Calculated properties

formula  space group  system  functional  result  measured
double perovskite Ba2MgWO6  Fm-3m  -  GGA-PBEsol  lattice constant a 8.072 Å; density 7.311 g/cm³; mean distance to the nearest neighbour 2.135 Å  a = 8.134 Å (295 K, X-ray diffraction)
CrB-type calcium monosilicide  -  +0.8% (001) biaxial strain  GGA-PBEsol  lattice constant a 4.510 Å; lattice constant b 10.74 Å; lattice constant c 3.850 Å; density 2.428 g/cm³; mean distance to the nearest neighbour 2.745 Å; shortest distance from Ca to its first shell of neighbours 3.059 Å  CaSi (Cmcm): a = 4.59, b = 10.795, c = 3.91 Å (diffraction, on the paper's own axes); unstrained CaSi (Cmcm): density 2.39 g/cm³